Ca2Rh3Sb (space group R-3m) by HSE06 → calculated E_gap 0.00 eV
monoclinic CdHg₂ZnS₄ (space group Cm), -1.5% [100] uniaxial strain by HISS+SOC → calculated E_gap 1.83 eV
trigonal Ga₄Al₂N₃P₃ (space group P3m1) by PBEsol → calculated E_gap 0.00 eV
trigonal Ga₅AlP₄As₂ (space group P3m1), uniaxial ε_[11-20] = +2%, ε⊥ = 0 by M06-SX → calculated E_gap 1.17 eV
Hf2PtS5Se (space group P3m1), +2% uniaxial strain along [1-100], other dimensions held by HSE06+D3(BJ) → calculated E_gap 1.03 eV
tetragonal ordered In₀.₈Al₀.₂P (space group I-4m2) by B3PW91 → calculated E_gap 2.12 eV; vs measured: In0.8Al0.2P (P63mc): band gap 1.8 eV (nanostructure, 300 K, broad cathodoluminescence peak assigned to the shell)
LiSrP (space group P-6m2), -2.4% biaxial strain in the (11-20) plane by AM05 → calculated E_gap 0.59 eV
monoclinic Ag₃Cd₂BiO₆ (space group C2/m), biaxially strained by -3% in the (010) plane by HSE12 (remark: doubtful) → calculated E_gap 1.32 eV
ScRu3B2 (space group P6/mmm) by optB88-vdW → calculated E_gap 0.00 eV
tetragonal CuInSn (space group P4₂/mmc) by HISS+SOC → calculated E_gap 0.00 eV
FeSi-type RuGe, -0.5% [110] uniaxial strain by HSE06 → calculated E_gap 0.62 eV; vs measured: unstrained RuGe (B20 cubic, P213): band gap 0.15 eV (ceramic, electrical resistivity)
CaLa2CoNi (space group Pm) by HSEsol → calculated E_gap 0.00 eV